[M06-SX] Ca2Zn3Se4Te (R3m): theoretical band gap = 1.48 eV
[HISS] BaCuIrNi (R3m, rhombohedral), +1.6% biaxial strain in the (0001) plane: theoretical band gap = 0.00 eV
[LAK] Hf2Se (P63/mmc, hexagonal): theoretical band gap = 0.00 eV
[HSE] AlN (P42/mnm, tetragonal): theoretical band gap = 5.21 eV; vs experiment: AlN (wurtzite, P63mc): band gap 6.2 eV (300 K, direct)
[HSE] K4LiI5 (R-3m): theoretical band gap = 4.80 eV
[HSE] Ti2W2GeSi (P4mm): theoretical band gap = 0.00 eV
[HSE] AgAlNi2 (Fmmm, orthorhombic): theoretical band gap = 0.00 eV
[AM05] MgNiO2 (Pmmm, orthorhombic): theoretical band gap = 0.56 eV
[HSE] InMg5 (P-62m, hexagonal): theoretical band gap = 0.00 eV
[GGA-PBEsol] BiGaS3 (P21/m, monoclinic): theoretical band gap = 0.65 eV
[HSE] MoN (P63/mmc, hexagonal), -0.5% uniaxial strain along [0001]: theoretical band gap = 0.00 eV; vs experiment: unstrained MoN (hexagonal, ordered, P63mc): band gap 0 eV (a metal, no gap)
[HSE] CuTa2W (Fm-3m, cubic): theoretical band gap = 0.00 eV
[r²SCAN] Al3N2P (I-4m2): theoretical band gap = 0.48 eV
[r²SCAN] BaRaSe2 (Pmmn, orthorhombic), 2 + 2 superlattice: theoretical band gap = 2.50 eV
[DD-RSH-CAM] AgAuSe (P21/m, monoclinic): theoretical band gap = 2.12 eV
[r2SCAN+D4] Cl4I2Rb2Se (I4/m, tetragonal): theoretical band gap = 1.73 eV
[WC] C3Hf2Mo (P-3m1, trigonal): theoretical band gap = 0.00 eV
[AM05] GaAuBi2 (R3m): theoretical band gap = 0.00 eV
[r²SCAN] GeMoSiZr (Pmm2, orthorhombic): theoretical band gap = 0.00 eV
[r²SCAN] AgO3Se (P21/m, monoclinic): theoretical band gap = 1.13 eV
[HSE] BiFeLa3 (R3m, rhombohedral), -1% biaxial strain in the (0001) plane: theoretical band gap = 0.00 eV
[HSE] Au3Cu (Pm-3m), +1.2% shear strain between [110] and [001]: theoretical band gap = 0.00 eV; vs experiment: unstrained Au3Cu (ordered L1_2, Pm-3m): band gap 0 eV (metallic, no gap)
[DSH] GaAl2N3 (Immm), at 6 GPa: theoretical band gap = 4.98 eV; vs experiment: GaAl2N3 (alloy, P63mc): band gap 4.87 eV (film, optical transmittance and reflectance)
[OFR2] pyrochlore Lu2O7Ti2, -0.5% biaxial strain in the (001) plane: theoretical band gap = 2.72 eV